With HSE06 hybrid DFT, we obtain for Ca2Zn7Cu5Ge4 in Fmm2 a cell volume per atom of 16.3 A^3/atom. Calculations on AgScO2 in C2/m with BEEF-vdW yield a cell volume per atom of 14.4 A^3/atom. Calculations on Sc4Sb4SeS3 in I4mm with r2SCAN meta-GGA yield a cell volume per atom of 22.2 A^3/atom. With DFT (PBEsol), we obtain for Ni2CuAl4 in I4/mmm a cell volume per atom of 13.4 A^3/atom. Calculations on Mn2As in F-43m with r2SCAN meta-GGA (remark: doubtful) yield a cell volume per atom of 15.3 A^3/atom. Measurements on Mn2As (P4/nmm) find a volume of 14.86 Å³/atom (diffraction). With MACE-MPA-0 (machine-learned potential), we obtain for In2NbVO8 in I-4 a cell volume per atom of 11.7 A^3/atom. Calculations on ZrTi3V6Ir2 in R3m with r2SCAN meta-GGA yield a cell volume per atom of 15.3 A^3/atom. Calculations on Pt5Ag4 in I4/mmm with MACE-MPA-0 (machine-learned potential) yield a cell volume per atom of 16.4 A^3/atom. With EAM (force field), we obtain for TaW2Mo5 in P4_2/mmc a cell volume per atom of 16.0 A^3/atom. Calculations on Ni10Au2In3Co in Pmmm with PET-OMat-S (machine-learned potential) yield a cell volume per atom of 13.4 A^3/atom. With DFT (PBEsol), we obtain for TaCo6Ge6 in P6/mmm a cell volume per atom of 12.5 A^3/atom. Calculations on AgAu3Hg4Se2S2 in P1 with PET-MAD-S 1.6 (machine-learned potential) (remark: doubtful: it relaxed to a cell whose proportions differ from the given one's by over 8%) yield a cell volume per atom of 25.8 A^3/atom. With DFT (PBEsol), we obtain for AlIn4NAs3Sb in Cm a cell volume per atom of 24.6 A^3/atom. With Stillinger-Weber (force field), we obtain for Cd4ZnHgS4Se2 in Cm a cell volume per atom of 25.0 A^3/atom. Calculations on Ca8Mg2Rh in C2/m with PET-MAD-S 1.6 (machine-learned potential) yield a cell volume per atom of 33.7 A^3/atom. With r2SCAN meta-GGA, we obtain for Ba2HfTiS6 in P4mm a cell volume per atom of 23.9 A^3/atom.